formula & space group & method & result & experimental value \\
\hline
Lu2Si2O7 & C2/m & Boltzmann equation in r2SCAN & wave-like tunneling fraction of the lattice thermal conductivity at room temperature from the Boltzmann transport equation with r2SCAN 2.43 %; ratio of largest to smallest principal lattice thermal conductivity at room temperature from the phonon Boltzmann equation at the r²SCAN level 1.59; 300 K lattice thermal conductivity (LTC) in the lowest-κ direction from r2SCAN Boltzmann transport calculations 7.07 W m-1 K-1; mean fractional phonon linewidth ⟨Γ/ω⟩ at room temperature from r²SCAN 1.6 %; average κ$_L$ at room temperature (BTE, r2SCAN) 9.22 W m-1 K-1 & thermal conductivity = 8.7 W/(m K) (polycrystal, 295 K, steady-state thermoreflectance) \\
strontium calcium oxide SrCa$_3$O$_4$ & Pm-3m & Boltzmann equation in r2SCAN & wave-like tunneling fraction of the lattice thermal conductivity at room temperature from the Boltzmann transport equation with r2SCAN 3.28 %; ratio of largest to smallest principal lattice thermal conductivity at room temperature from the phonon Boltzmann equation at the r²SCAN level 1.00; minimum over directions of the r2SCAN lattice thermal conductivity (LTC) at room temperature 10.97 W m-1 K-1; mean relative phonon linewidth at room temperature (BTE, r2SCAN) 2.91 %; average κ$_L$ at room temperature (BTE, r2SCAN) 10.97 W m-1 K-1 & - \\
AlSiSe & R-3m & Boltzmann equation in r2SCAN+D4 & wave-like tunneling fraction of the lattice thermal conductivity at room temperature from the Boltzmann transport equation with r2SCAN 0.19 %; average κ$_L$ at room temperature (BTE, r2SCAN) 28.39 W m-1 K-1; mode-averaged phonon linewidth normalized by frequency at room temperature in r2SCAN with van der Waals corrections 0.4 %; 300 K lattice thermal conductivity (LTC) in the lowest-κ direction from r2SCAN Boltzmann transport calculations 2.26 W m-1 K-1; maximum-to-minimum directional phonon thermal conductivity ratio at room temperature from vdW-corrected r²SCAN 18.4 & - \\
B1 MgSe & - & Boltzmann equation in r2SCAN & wave-like tunneling fraction of the lattice thermal conductivity at room temperature from the Boltzmann transport equation with r2SCAN 1.01 %; ratio of largest to smallest principal lattice thermal conductivity at room temperature from the phonon Boltzmann equation at the r²SCAN level 1.00; 300 K lattice thermal conductivity (LTC) in the lowest-κ direction from r2SCAN Boltzmann transport calculations 10.79 W m-1 K-1; mean relative phonon linewidth at room temperature (BTE, r2SCAN) 3.21 %; average κ$_L$ at room temperature (BTE, r2SCAN) 10.79 W m-1 K-1 & - \\
KNbO2(SeO4)·H2O & P21/c & Boltzmann equation in r2SCAN & wave-like tunneling fraction of the lattice thermal conductivity at room temperature from the Boltzmann transport equation with r2SCAN 39.00 %; lattice thermal conductivity anisotropy κ$_{max}$/κ$_{min}$ at room temperature (r2SCAN) 1.23; minimum over directions of the r2SCAN lattice thermal conductivity (LTC) at room temperature 1.07 W m-1 K-1; mean fractional phonon linewidth ⟨Γ/ω⟩ at room temperature from r²SCAN 5.3 %; average κ$_L$ at room temperature (BTE, r2SCAN) 1.23 W m-1 K-1 & - \\
CaZnTeS & R3m & Boltzmann equation in r2SCAN+rVV10 & wave-like tunneling fraction of the lattice thermal conductivity at room temperature from the Boltzmann transport equation with r2SCAN 2.72 %; ratio of largest to smallest principal lattice thermal conductivity at room temperature from the phonon Boltzmann equation at the r²SCAN level 2.97; 300 K lattice thermal conductivity (LTC) in the lowest-κ direction from r2SCAN Boltzmann transport calculations 1.34 W m-1 K-1; mean relative phonon linewidth at room temperature (BTE, r2SCAN) 2.52 %; average κ$_L$ at room temperature (BTE, r2SCAN) 3.09 W m-1 K-1; orientationally averaged lattice contribution to the thermal conductivity for a crystallite size of 20 nm at room temperature (vdW-corrected r2SCAN) 1.76 W m-1 K-1 & - \\
bismuth gallium sulfide BiGaS$_3$ & P2$_1$/m & Boltzmann equation in r2SCAN+rVV10 & wave-like tunneling fraction of the lattice thermal conductivity at room temperature from the Boltzmann transport equation with r2SCAN 4.03 %; ratio of largest to smallest principal lattice thermal conductivity at room temperature from the phonon Boltzmann equation at the r²SCAN level 6.73; 300 K lattice thermal conductivity (LTC) in the lowest-κ direction from r2SCAN Boltzmann transport calculations 0.96 W m-1 K-1; mean relative phonon linewidth at room temperature (BTE, r2SCAN) 2.76 %; average κ$_L$ at room temperature (BTE, r2SCAN) 3.19 W m-1 K-1 & - \\
Ge$_3$Te$_4$ & R-3m & Boltzmann equation in r2SCAN+D4 & wave-like tunneling fraction of the lattice thermal conductivity at room temperature from the Boltzmann transport equation with r2SCAN 9.27 %; mode-averaged phonon linewidth normalized by frequency at room temperature in r2SCAN with van der Waals corrections 2.8 % & - \\
zinc titanium nitride ZnTiN$_2$ & Pna2$_1$ & Boltzmann equation in r2SCAN & wave-like tunneling fraction of the lattice thermal conductivity at room temperature from the Boltzmann transport equation with r2SCAN 0.89 %; ratio of largest to smallest principal lattice thermal conductivity at room temperature from the phonon Boltzmann equation at the r²SCAN level 1.01; 300 K lattice thermal conductivity (LTC) in the lowest-κ direction from r2SCAN Boltzmann transport calculations 24.64 W m-1 K-1; mean relative phonon linewidth at room temperature (BTE, r2SCAN) 1.22 %; κ$_l$,avg at room temperature (r²SCAN) 24.76 W m-1 K-1 & - \\
BaC$_4$O$_4$ & I4/mcm & Boltzmann equation in r2SCAN & wave-like tunneling fraction of the lattice thermal conductivity at room temperature from the Boltzmann transport equation with r2SCAN 4.85 %; ratio of largest to smallest principal lattice thermal conductivity at room temperature from the phonon Boltzmann equation at the r²SCAN level 1.47; 300 K lattice thermal conductivity (LTC) in the lowest-κ direction from r2SCAN Boltzmann transport calculations 3.05 W m-1 K-1; mean relative phonon linewidth at room temperature (BTE, r2SCAN) 2.67 %; κ$_l$,avg at room temperature (r²SCAN) 3.53 W m-1 K-1 & - \\
Sr3Ga2As4 & C2/c & Boltzmann equation in r2SCAN+rVV10 & wave-like tunneling fraction of the lattice thermal conductivity at room temperature from the Boltzmann transport equation with r2SCAN 10.76 %; ratio of largest to smallest principal lattice thermal conductivity at room temperature from the phonon Boltzmann equation at the r²SCAN level 1.42; 300 K lattice thermal conductivity (LTC) in the lowest-κ direction from r2SCAN Boltzmann transport calculations 1.41 W m-1 K-1; mean relative phonon linewidth at room temperature (BTE, r2SCAN) 1.72 %; average κ$_L$ at room temperature (BTE, r2SCAN) 1.80 W m-1 K-1; orientationally averaged lattice contribution to the thermal conductivity for a crystallite size of 20 nm at room temperature (vdW-corrected r2SCAN) 0.907 W m-1 K-1 & - \\
GeS$_2$ & P4$_2$/nmc & Boltzmann equation in r2SCAN+D4 & wave-like tunneling fraction of the lattice thermal conductivity at room temperature from the Boltzmann transport equation with r2SCAN 1.00 %; average κ$_L$ at room temperature (BTE, r2SCAN) 26.28 W m-1 K-1; mode-averaged phonon linewidth normalized by frequency at room temperature in r2SCAN with van der Waals corrections 0.8 %; 300 K lattice thermal conductivity (LTC) in the lowest-κ direction from r2SCAN Boltzmann transport calculations 1.13 W m-1 K-1; maximum-to-minimum directional phonon thermal conductivity ratio at room temperature from vdW-corrected r²SCAN 34.5 & - \\